First-principles data

Co-Pt-Cu compound Co$_{3}$Pt$_{3}$Cu (Cm, No. 8), shear strain of +4.5% between the [001] and [010] directions | HSE | theoretical bandgap energy: 0.00 eV
Ru-Ir compound RuIr$_{8}$ (I4/mmm, No. 139) | GGA-PBEsol | atomic volume: 14.0 Å3/atom
rhenium boride ReB$_{3}$ (R$\bar{3}$m, No. 166), ε$_{biax}$ = +1.5% in the (0001) plane | r²SCAN | (0001) out-of-plane strain: -1.255 %
W-Cr-Ni compound WCrNi (Imma, No. 74) | PET-MAD-S 1.6 (machine-learned potential) | atomic volume: 12.4 Å3/atom
Cd6S2SeTe3 (Cm), -2% biaxial strain in the (001) plane | MS2 | theoretical bandgap energy: 0.65 eV
Sc2Pr2PbO7 (I4/mmm, tetragonal) | GGA-PBEsol | net magnetization: 0.33 μ_B/atom
CoPt2Ni8 (C2/m), +0.5% biaxial strain in the (010) plane | GGA-PBEsol | density of states within about 0.4 eV of the Fermi energy: 1.383 states/eV per atom | spin polarization P close to the Fermi level: -57.88 % | largest on-site spin moment: 1.885 Bohr magnetons | E(ε) − E(0): 0.495 meV atom⁻¹ | ⟨σ$_{∥}$⟩ (tension positive): 1.299 GPa
In5Ga2PSb6 (R3m), +2% biaxial strain in the (0001) plane, other dimensions held | r²SCAN | mean nearest-neighbour distance: 2.731 Å | shortest bond length from In to its first coordination sphere: 2.734 Å | first-shell In bond distance (max.): 2.868 Å
Ag-Ni-Au-In compound AgNi$_{3}$Au$_{3}$In$_{3}$ (P3m1, No. 156) | SevenNet-l3i5 (machine-learned potential) | atomic volume: 18.4 Å3/atom
hcp Ni (P63/mmc), -3% biaxial strain in the (10-10) plane | MEAM (force field) (remark: without LO-TO splitting) | top zone-centre optical mode: 349 1/cm
tantalum niobium molybdenum phosphide Ta$_{2}$Nb$_{2}$MoP$_{5}$ (P$\bar{6}$m2, No. 187), uniaxial strain ε = -0.75% along [11$\bar{2}$0] | GGA-PBEsol | theoretical bandgap energy: 0.00 eV
Pt (Fm$\bar{3}$m, No. 225), uniaxial strain ε = -2.4% along [001] | LAK | atomic volume: 16.0 Å3/atom [experiment: unstrained Pt (Fm-3m): volume 15.09 Å³/atom (diffraction)]
Fe3Co3Pt2 (Pmm2) | PBEsol+DMFT | largest long-lived d-shell local moment in the paramagnetic state: 2.483 Bohr magnetons | largest unscreened (instantaneous) d-shell local moment: 2.744 Bohr magnetons
NaRhAs (P213), on the lattice of SrRhAs | rev-vdW-DF2 | density of states within about 0.4 eV of the Fermi energy: 0.603 states/eV per atom
Ni-Mn-Fe compound Ni$_{4}$Mn$_{3}$Fe (I4/mmm, No. 139) | AM05 | net magnetization: 1.97 μ_B/atom
C$_{5}$H$_{4}$O$_{3}$ (P2$_{1}$/c, No. 14) | r2SCAN+D4 | atomic volume: 9.6 Å3/atom [experiment: volume 10.32 Å³/atom (293 K, diffraction)]
lead indium oxide Pb$_{3}$In$_{2}$O$_{6}$ (I4/mmm, No. 139) | GGA-PBEsol | 193 nm extinction coefficient: 1.970
hafnium scandium nitride Hf$_{2}$ScN (R3m, No. 160) | vdW-DF2 | atomic volume: 18.5 Å3/atom
TiVHf2S8 (P-3m1) | PBEsol+DMFT | largest long-lived d-shell local moment in the paramagnetic state: 0.883 Bohr magnetons | largest unscreened (instantaneous) d-shell local moment: 1.885 Bohr magnetons | m*/m$_{band}$: 1.814
gold copper gallium sulfide AuCu$_{2}$GaS$_{4}$ (I$\bar{4}$2m, No. 121) | GGA-PBEsol | ΔE$_{f}$: -0.32 eV per atom
UFe2Ge2 (I4/mmm) | r²SCAN (remark: doubtful) | atomic volume: 16.9 Å3/atom
Ca$_{2}$ClN$_{2}$ (C2/c, No. 15) | BLYP | theoretical bandgap energy: 0.00 eV
Ti4Pd3Au (Pm) | r²SCAN | density of states within about 0.2 eV of the Fermi energy: 0.833 states/eV per atom | spin polarization P close to the Fermi level: 31.92 % | largest on-site spin moment: 0.904 Bohr magnetons
RuCu3Al8 (C222) | r²SCAN | atomic volume: 14.7 Å3/atom
Al$_{2}$BP$_{4}$Y (Imm2, No. 44) | r²SCAN | density: 2.843 g/cm^3 | mean nearest-neighbour distance: 2.226 Å | a-axis lattice constant: 3.893 Å | unit cell dimension b: 11.88 Å | unit-cell parameter c: 7.012 Å | average Y-site bond length (5 nearest neighbors): 2.725 Å
C16H4Cl4N4 (P-1), -0.5% biaxial strain in the (001) plane | rVV10 (remark: doubtful) | m$_{e}$*: 5.20 mₑ
magnesium gallium tin nitride MgGa$_{2}$SnN$_{4}$ (Amm2, No. 38) | MS2 (remark: doubtful: it includes the strain energy of another functional's geometry) | ΔE relative to the I$\bar{4}$2m configuration: 58.84 meV atom⁻¹
GaSbSe$_{3}$ (Cc, No. 9) | LDA (remark: doubtful) | hole conductivity effective mass (directional harmonic mean): 0.938 mₑ
Sn2Ge3Se5 (R-3m) | r²SCAN | atomic volume: 24.2 Å3/atom
Zr-Nb-Zn compound ZrNbZn$_{6}$ (Cmmm, No. 65), Cmmm configuration | HISS | density of states within about 0.4 eV of the Fermi energy: 0.371 states/eV per atom
vanadium tin oxide V$_{3}$SnO$_{8}$ (P2, No. 3), ε$_{biax}$ = +0.75% in the (100) plane | GGA-PBEsol | atomic volume: 10.3 Å3/atom
Ti-Pt compound Ti$_{3}$Pt (Cmcm, No. 63), keeping the Hf$_{3}$Pt lattice | r²SCAN | density of states within about 0.2 eV of the Fermi energy: 1.446 states/eV per atom